Calculated properties

When hexagonal perovskite rubidium nickel trichloride (biaxial ε$_∥$ = -2%, (0001) plane) is calculated with PET-OMat-S (machine-learned potential) (remark: without LO-TO splitting), the highest phonon wavenumber at q = 0 (without LO–TO splitting) is 276 cm-1.

When ordered YSc$_{2.5}$Ga$_{0.5}$N$_4$ [P4/mmm] (biaxial ε$_∥$ = +2%, (001) plane) is calculated with DFT (r2SCAN) (remark: without LO-TO splitting), the highest phonon wavenumber at q = 0 (without LO–TO splitting) is 676 cm-1.

When β-tin(IV) nitride is calculated with MACE-MPA-0 (machine-learned potential) (remark: without LO-TO splitting), the highest phonon wavenumber at q = 0 (without LO–TO splitting) is 705 cm-1.

We ran DFT (PBEsol) on ordered HgS$_{0.25}$Se$_{0.75}$ [P3m1] (remark: without LO-TO splitting) and found that its highest phonon wavenumber at q = 0 (without LO–TO splitting) is 247 cm-1.

When AlBNSb [P$\bar{6}$m2] is calculated with PET-MAD-S 1.6+D3(BJ) (machine-learned potential) (remark: without LO-TO splitting), the highest phonon wavenumber at q = 0 (without LO–TO splitting) is 953 cm-1.

When B2 WMo [Pm-3m] (+1.5% biaxial strain in the (001) plane) is calculated with DFT (PBE) (remark: without LO-TO splitting), the highest phonon wavenumber at q = 0 (without LO–TO splitting) is 176 cm-1.

Measurements on ZnO (P63mc) find a highest zone-centre phonon of 551.7 cm⁻¹ (single crystal, 10 K, inelastic neutron scattering). We ran optB88-vdW+U on zincblende zinc(II) oxide (remark: without LO-TO splitting) and found that its highest phonon wavenumber at q = 0 (without LO–TO splitting) is 397 cm-1.

When Sc5AlN6 [R32] is calculated with PET-OMAD-S (machine-learned potential) (remark: without LO-TO splitting), the highest phonon wavenumber at q = 0 (without LO–TO splitting) is 657 cm-1.